First-principles data

AgF2 (space group P42/mnm) by PBE+D3(BJ) => volume 15 Å³/atom [experiment: AgF2 (Pbca): volume = 13.80 Å³/atom (diffraction)]
CoMoTi₂ (space group P2/m) by EAM (force field) => volume 16 Å³/atom
ordered Sn₀.₂₅Ge₀.₂₅Si₀.₅O₂ (space group P2/m), (001) in-plane biaxial strain of +2.4% by GGA-PBE => volume 10 Å³/atom
ordered Sc₀.₂₅Ga₀.₅Al₀.₂₅N (space group P-42m), (001) in-plane biaxial strain of +1% by GGA-PBEsol => volume 12 Å³/atom
Zr3Ge2O10 (space group I4/mmm), at 1.5 GPa by rigid-ion Morse (force field) => volume 10 Å³/atom
B₂AsP (space group R3m) by GFN1-xTB (tight binding) => volume 13 Å³/atom
LiZrPt2 (space group Fm-3m), at 6 GPa by PW91 => volume 16 Å³/atom
dicobalt carbide (Co₂C) (space group Pnnm), (001) in-plane biaxial strain of +2.4% by GGA-PBE => volume 9 Å³/atom [experiment: unstrained Co2C (Pnnm): volume = 9.38 Å³/atom (diffraction)]
In6P4SbAs (space group Cm) by GFN1-xTB (tight binding) => volume 28 Å³/atom
Ru5Co (space group P-3m1) by GGA-PBE => volume 13 Å³/atom
NbSn2S6 (space group P-3m1) by rev-vdW-DF2 => volume 22 Å³/atom
TaNi3 (space group Pmmn), -3.6% uniaxial strain along [001] by EAM (force field) => volume 12 Å³/atom [experiment: unstrained TaNi3 (Pmmn): volume = 12.22 Å³/atom (diffraction)]
In2Al3P2As3 (space group R3m), at 4 GPa by PBEsol+D3 => volume 23 Å³/atom
Sn3N4 (space group P31c) by GGA-PBEsol => volume 17 Å³/atom
GeSi4 (space group R3m), +2% uniaxial strain along [0001] by Tersoff (force field) => volume 21 Å³/atom
CaCuOS (space group Pmmm) by GGA-PBE => volume 17 Å³/atom
L11 AgPt (space group R-3m) by MACE-MPA-0 (machine-learned potential) => volume 16 Å³/atom
Zn₄CuFe₃ (space group Im-3m) by GGA-PBEsol (remark: not the ground state) => volume 12 Å³/atom
TaMoSe4 (space group Pmmn), +1.5% biaxial strain in the (010) plane by PBE+D3(BJ) => volume 21 Å³/atom
TaYS₄ (space group C2/c) by r²SCAN => volume 22 Å³/atom
ZrTiGe (space group Cmcm), (001) in-plane biaxial strain of -2.4% by RPBE => volume 18 Å³/atom
Ru₃ThSi₂ (space group P6/mmm), (11-20) in-plane biaxial strain of +3% by r²SCAN => volume 17 Å³/atom
Ba₂OI₂ (space group Ibam), (001) in-plane biaxial strain of -0.75% by PET-MAD-S 1.6 (machine-learned potential) => volume 36 Å³/atom
Ni₉SrAs₂P₃ (space group P6₃/mmc) by GGA-PBE => volume 14 Å³/atom